DFT results

NaGe2N3 [Cc], start: r²SCAN / G0W0 from r2SCAN / least direct gap by G0W0 from r2SCAN 3.36 eV / excess of the least direct gap over the band gap by G0W0 from r2SCAN 0.00 eV
Cs3As2Cl9 [R3m], start: r²SCAN / G0W0 from r2SCAN / least direct gap by G0W0 from r2SCAN 5.23 eV / excess of the least direct gap over the band gap by G0W0 from r2SCAN 0.48 eV
potassium pentafluoroantimonate (K2SbF5) [Cmcm] / G0W0 from r2SCAN / least direct gap by G0W0 from r2SCAN 8.42 eV / excess of the least direct gap over the band gap by G0W0 from r2SCAN 0.15 eV
lead hafnium oxide (PbHfO3) [R3c], start: r²SCAN / G0W0 from r2SCAN / least direct gap by G0W0 from r2SCAN 4.49 eV / excess of the least direct gap over the band gap by G0W0 from r2SCAN 0.00 eV; vs expt.: PbHfO3 (perovskite, Pbam): band gap 3.4 eV (optical measurement)